DFT results

When AlB5N6 in P-62m, #189 (uniaxial [1-100] strain of -1.5%) is calculated with PBE+D3(BJ), the average volume per atom is 9.4 A^3/atom.

When TaZnNa2O4 in P-6m2, #187 is calculated with PW91, the average volume per atom is 14.4 A^3/atom.

We ran GGA-PBEsol on Mo in Fm-3m and found that its average volume per atom is 15.6 A^3/atom. Experiment gives Mo (Im-3m) a volume of 15.58 Å³/atom (diffraction).

When PbSiGe2 in P-4m2, #115 (uniaxial [110] strain of +1%) is calculated with GGA-PBEsol, the average volume per atom is 26.0 A^3/atom.